Calculated properties

Within HSE03, tetragonal AlCo₃ (space group P4/mmm, tetragonal) is found to have a density of states within about 0.2 eV of the Fermi level of 0.283 states/eV per atom, a spin polarisation near the Fermi level of -7.95 % and a largest spin moment on one atom of 2.241 μB.
hexagonal Zr₂Te (space group P6₃/mmc, hexagonal) was studied in HSE03, where its density of states within about 0.2 eV of the Fermi level equals 0.372 states/eV per atom.
rhombohedral GaRuH₆ (space group R3̄, rhombohedral) was studied in PBEsol+SOC, where its density of states within about 0.2 eV of the Fermi level equals 0.586 states/eV per atom, its largest spin moment on one atom equals 0.819 μB and its largest orbital moment on one atom, in size equals 0.204 μB.
As measured, PtCo (P4/mmm) has an ordered moment of 1.7 μB (for Co, on a powder). L10 PtCo (space group P4/mmm, tetragonal) (+4.5% biaxial strain in the (001) plane) was studied in LDA, where its density of states within about 0.2 eV of the Fermi level equals 1.332 states/eV per atom, its mean Fermi velocity equals 3.449 10⁵ m/s, its spin polarisation near the Fermi level equals -62.37 %, its largest spin moment on one atom equals 1.801 μB, its orbital moment of the most magnetic element equals 0.095 μB and its energy relative to the unstrained cell equals 52.26 meV/atom.
Within vdW-DF-C09, hexagonal Au₇Mo (space group P6̄m2, hexagonal) is found to have a density of states within about 0.2 eV of the Fermi level of 0.623 states/eV per atom.
HfVMo2N4 (space group P3m1) (+1% biaxial strain in the (0001) plane) was studied in r²SCAN-L (remark: doubtful: the average over energy may be far from the value at the Fermi level itself, and can even change the other way), where its density of states within about 0.2 eV of the Fermi level equals 0.478 states/eV per atom.
tetragonal InIr₂Ti₂ (space group P4/mbm, tetragonal) was studied in WC, where its density of states within about 0.2 eV of the Fermi level equals 0.685 states/eV per atom.
orthorhombic Ni₅PtFe₂ (space group Cmmm, orthorhombic) (+1.5% biaxial strain in the (001) plane, other dimensions held) was studied in PBEsol, where its density of states within about 0.2 eV of the Fermi level equals 0.798 states/eV per atom, its spin polarisation near the Fermi level equals -59.76 %, its largest spin moment on one atom equals 2.944 μB, its energy relative to the unstrained cell equals 7.091 meV/atom and its mean in-plane stress, positive in tension equals 6.753 GPa.
hexagonal Cd₃Ru₂Y (space group P6/mmm, hexagonal) (at 10 GPa) was studied in r²SCAN, where its density of states within about 0.2 eV of the Fermi level equals 0.871 states/eV per atom.
Within r²SCAN+rVV10, trigonal NiPt₂ (space group P3̄m1, trigonal) is found to have a density of states within about 0.2 eV of the Fermi level of 0.735 states/eV per atom, a mean Fermi velocity of 5.227 10⁵ m/s, a spin polarisation near the Fermi level of -44.95 % and a largest spin moment on one atom of 1.150 μB.
orthorhombic SnIn₃Cu₂ (space group Cmmm, orthorhombic) was studied in PBEsol, where its density of states within about 0.2 eV of the Fermi level equals 0.420 states/eV per atom.
Ag2MoBr6 (space group R-3) (+0.5% uniaxial strain along [11-20]) was studied in LDA, where its density of states within about 0.2 eV of the Fermi level equals 0.525 states/eV per atom, its spin polarisation near the Fermi level equals 99.82 % and its largest spin moment on one atom equals 1.729 μB.